Calculated properties

We ran rSCAN on D022 tantalum trialuminide and found that its volume is 16 Å³ per atom. Measurements on it find a volume of 15.75 Å³/atom (293 K, diffraction).